First-principles data

## Sr₃GeSe [P3m1, no. 156]
DFT (PBEsol) results
conduction-band effective mass: 0.17 m_e

## SnReS4 [P-6m2], +3% uniaxial strain along [1-100]
PBE+D3(BJ) results
volume per atom: 19.8 Å3/atom

## NaMn₃F₇ [Imma, no. 74]
PBE+U results
magnetization M: 0.00 μ_B/atom

## Pd₂Pt₂SeSTe₂ [P3m1, no. 156]
DFT (PBEsol) results
N(E) within ~0.2 eV of E_F: 0.513 states/eV per atom

## TaWCN [P3m1, no. 156]
DFT (PBEsol) results
volume per atom: 10.6 Å3/atom

## CdHgSeTe [R3m]
DFT (LDA) results
E_f: -0.28 eV/atom

## RuCoNiSi6 [I4mm]
SevenNet-l3i5 (machine-learned potential) results
elastic modulus C44: 58.49 GPa
ν_VRH: 0.414
longitudinal wave velocity of the polycrystalline aggregate: 6.414 km s⁻¹
transverse acoustic velocity v_T in polycrystalline form: 2.461 km s⁻¹
Debye temperature from elastic wave velocities: 347.3 K

## In₂GaAs₃ [I4̄m2, no. 119], (001) biaxial strain, ε = +2.4%
rSCAN results
energy relative to the unstrained structure: 8.087 meV atom⁻¹
average in-plane stress (σ_xx + σ_yy)/2 (tensile > 0): 1.973 GPa

## CdNiSi₂O₆ [C2/c, no. 15]
HSEsol results
calculated energy gap: 4.08 eV

## PdNi₇ [Pmmm, no. 47], (001) biaxial strain, ε = -0.75%
SevenNet-0 (machine-learned potential) results
volume per atom: 11.3 Å3/atom

## MnTiCl₆, 2D sheet
DFT (r2SCAN) results
largest local magnetic moment (spin contribution): 4.444 μ_B

## Y₂Sc₃N₅ [C2/m, no. 12]
PET-OMat-S (machine-learned potential) results
frequency of the lowest Γ-point optical mode (negative values denote imaginary frequencies): 122.2 cm^-1

## BaAlBO₃F₂ [P6̄2c, no. 190]
DFT (PBEsol) results
E_f: -3.25 eV/atom

## TiPtSi₂ [Pmn2₁, no. 31], (001) biaxial strain, ε = +2%
DFT (PBE) results
maximum first-shell Si–neighbour separation r_max: 2.695 Å
out-of-plane strain normal to (001): -1.641 %

## MnTe [P63/mmc], at 6 GPa
revPBE results
remark: doubtful
N(E) within ~0.2 eV of E_F: 0.532 states/eV per atom

## Hf₃Ru₃As₂P [P6̄, no. 174], (112̄0) biaxial strain, ε = -1.5%
DFT (PBEsol) results
c-axis lattice parameter: 3.806 Å
theoretical density: 12.34 g/cm^3
mean NN distance: 2.516 Å
minimum first-shell distance around Hf: 2.654 Å
maximum first-shell Hf–neighbour separation r_max: 3.508 Å
out-of-plane strain normal to (112̄0): 1.386 %

## GeTe, 2D sheet
HSE06@PBE results
calculated direct band gap: 1.019 eV

## LaIr₃ [R3̄m, no. 166], +1% uniaxial deformation along [11̄00]
DFT (r2SCAN) results
c-axis lattice parameter: 26.58 Å
theoretical density: 15.95 g/cm^3
lab value: unstrained LaIr3 (rhombohedral PuNi3 type, R-3m): a = 5.32, c = 26.34 Å (hexagonal setting, diffraction)

## GaSc₅N₆ [P6̄m2, no. 187], +3% uniaxial deformation along [0001]
GW (G0W0 from PBEsol) results
calculated direct band gap: 2.159 eV

## YbSnWO6 [P4mm]
DFT (PBE) results
calculated energy gap: 0.00 eV

## Au₃In [P6̄m2, no. 187]
DFT (PBEsol) results
E_f: 0.00 eV/atom

## Hf2TiS3Se3 [Cm], -0.75% biaxial strain in the (001) plane
hybrid DFT (HSE06) results
calculated energy gap: 0.83 eV

## CaAl₂ [P6/mmm, no. 191], initial space group P6/mmm
vdW-DF-cx results
N(E) within ~0.2 eV of E_F: 0.452 states/eV per atom
mean Fermi velocity ⟨v_F⟩: 7.428 10⁵ m/s
Voigt–Reuss–Hill shear modulus: 42.57 GPa
modulus of elasticity (Hill average): 99.48 GPa
elastic modulus C11: 138.0 GPa
elastic modulus C12: 26.34 GPa
lab value: CaAl2 (Fd-3m): Young's modulus = 85.5 GPa (nanoindentation)

## CuAu-ordered GaAlAs₂
GFN1-xTB (tight binding) results
volume per atom: 22.8 Å3/atom

## CdZrCSe [P3m1, no. 156], +2% uniaxial deformation along [0001]
DFT (r2SCAN) results
volume per atom: 23.2 Å3/atom

## Ge₄SeSTe₂ [P2/m, no. 10]
DFT (PBEsol) results
bulk modulus: 62 GPa

## MgSnO₂ [Imma, no. 74]
PBE+D3(BJ) results
volume per atom: 16.4 Å3/atom

## fluorite-type PtIn₂, biaxially strained by +2% in the (001) plane, cell otherwise fixed
DFT (PBEsol) results
remark: doubtful
energy relative to the unstrained structure: 12.02 meV atom⁻¹

## rutile MoO₂ [P4₂/mnm, no. 136]
rev-vdW-DF2 results
N(E) within ~0.2 eV of E_F: 0.342 states/eV per atom

## Ti₃PtSi₄ [Pm, no. 6], (010) biaxial strain, ε = +0.75%
PET-OMAD-S (machine-learned potential) results
volume per atom: 14.6 Å3/atom

## B1 SrTe, (001) biaxial strain, ε = -0.8%
DFT (r2SCAN) results
remark: doubtful
conduction-band effective mass: 0.35 m_e

## LaI₃ [P6₃/m, no. 176]
DFT (PBE) results
remark: without LO-TO splitting
highest optical phonon frequency at Γ: 119 cm^-1